Simulation summary

At the r2SCAN+rVV10 level, VO2F·H2O (space group Cm, monoclinic) shows a net magnetization of 0.00 μ_B/atom.

At the r2SCAN, for the best-conducting or the mean polarisation level, SrMg2Pt (space group Cmcm) shows a lowest plasmon energy ħω_p (highest-conductivity or averaged polarization) of 7.48 eV.

According to r²SCAN, Ba2CaSi (space group P4/nmm, tetragonal) has a D_calc of 3.45 g/cm3.

According to r²SCAN, PbZnO2 (space group P4mm, tetragonal) has a m*_DOS,h of 2.94 m₀, a splitting between the top two valence bands at the VBM of 1.18 eV and a minimum energy spacing between the highest and second-highest valence bands near the band edge of 1.07 eV.

According to r2SCAN+D4, Ge2Te3I4 (space group P-3m1, trigonal) has a smallest principal effective mass of holes of 0.49 m₀, a splitting between the top two valence bands at the VBM of 0.29 eV and an electron effective mass averaged in the layer plane of 0.12 m₀.

According to r²SCAN, LiSrN (space group P42/mmc) has a formation energy from the elements of -0.61 eV atom⁻¹.

According to r2SCAN+rVV10, γ-NH4Br (space group P4/nmm) has a formation energy from the elements of -0.60 eV atom⁻¹. Experimentally, NH4Br (solid, Pm-3m) has a formation enthalpy of -271 kJ/mol (298 K).

At the r2SCAN+D4 level, AlSCl7 (space group R3m, rhombohedral) shows a D_calc of 1.87 g/cm3 and an energy above the convex hull of competing phases of 26 meV per atom.

At the G₀W₀@r2SCAN (with r2SCAN's spin-orbit coupling added) level, perite PbBiO2Cl shows a calculated G0W0+SOC direct band gap of 3.34 eV and a lowest direct bandgap relative to the fundamental bandgap (one-shot GW with spin-orbit interaction) of 0.04 eV.

At the HSE level, KP2N3F2 (space group Pnc2, orthorhombic) shows a calculated E_gap of 6.34 eV.

According to r2SCAN+rVV10, Cs4OCl2 (space group C2/m, monoclinic) has a volume per atom of 34.6 Å³/atom.

At the r2SCAN+rVV10 level, stibiotantalite (TaSbO4) shows a calculated E_gap of 3.39 eV. In the lab, it shows a band gap of 3.7 eV (powder, diffuse reflectance).

According to HSE, SrCdSn2O6 (space group R3) has a calculated E_gap of 3.27 eV.

According to r²SCAN, Ba2Pt (space group Pa-3, cubic) has a formation energy from the elements of -0.67 eV atom⁻¹.

According to GGA-PBEsol, ordered AgTe0.25Se0.25S1.5 (space group Pm, monoclinic) has a net magnetization of 0.00 μ_B/atom.

At the r2SCAN+rVV10, for the best-conducting or the mean polarisation level, NaMg2AgP (space group P4/nmm, tetragonal) shows a lowest plasmon energy ħω_p (highest-conductivity or averaged polarization) of 12.15 eV.

According to r²SCAN, Heusler alloy Ru2TiGe has a calculated E_gap of 0.07 eV.

At the r²SCAN level, NbZn2Ga (space group P4/mmm, tetragonal) shows an electrical resistivity of a square nanowire 8 nm wide at 300 K (r2SCAN) of 27.4 micro-ohm cm.

At the r²SCAN level, BaAuPb2Bi (space group I4mm, tetragonal) shows a volume per atom of 32.9 Å³/atom.

At the r²SCAN level, Rb2TaSbO6 (space group Fm-3m, cubic) shows a net magnetization of 0.00 μ_B/atom.

According to r²SCAN, Na2Ba2O (space group Ibam) has a D_calc of 2.52 g/cm3, an energy above the convex hull of competing phases of 3 meV per atom, a cohesive energy (E_coh) of 2.95 eV atom⁻¹ and a DOS at the Fermi level of 0.59 per eV per atom.

According to r²SCAN, YCuCdP2 (space group P3m1) has a net magnetization of 0.00 μ_B/atom.

According to HSE, HgReO4 (space group P-1) has a calculated lowest direct bandgap of 3.65 eV.

According to r2SCAN+rVV10, sulvanite Cu3NbS4 (space group P-43m) has a calculated lowest direct bandgap of 2.23 eV.

According to r²SCAN, K2MgTa2O7 (space group R-3m, rhombohedral) has a conduction-band effective mass of 0.65 m₀.

At the r²SCAN level, Na2La2Sb2O (space group I4/mmm, tetragonal) shows a formation energy from the elements of -1.50 eV atom⁻¹.

At the HSE level, CaSiN2 (space group Pca21, orthorhombic) shows a calculated E_gap of 5.16 eV. When CaSiN2 (Pbca) is measured, the optical gap is 4.5 eV (at an unstated temperature, by diffuse reflectance).

According to r²SCAN, Cs2ClF3 (space group I4mm, tetragonal) has a D_calc of 3.66 g/cm3, an energy above the convex hull of competing phases of 56 meV per atom and a cohesive energy (E_coh) of 3.02 eV atom⁻¹.

According to r²SCAN, LiCa2C3H (space group P4/mbm, tetragonal) has a volume per atom of 12.4 Å³/atom. As measured, it has a volume of 12.48 Å³/atom (150 K, diffraction).

At the r2SCAN+rVV10 level, hexagonal LiI shows a highest Γ-point phonon frequency without LO–TO splitting of 314 cm-1. Experiment gives LiI (Fm-3m) a highest zone-centre phonon of 144 cm⁻¹ (film, far-infrared transmission).

At the the Wannier-Mott model (on r2SCAN's masses and permittivity) level, ZnGa2Te4 (space group I-42m) shows a Wannier-Mott exciton radius of 57.7 Å and an exciton binding energy in the hydrogenic Wannier model of 0.014 eV.

According to r²SCAN, ScRh3H4 (space group Pm-3m, cubic) has a net magnetization of 0.00 μ_B/atom.